C6H6Cl2HgN2O (P-1): calculated and measured properties

Volume: calculated: r2SCAN+rVV10 11.91 Å³/atom | experiment: 12.35 Å³/atom (173 K, diffraction)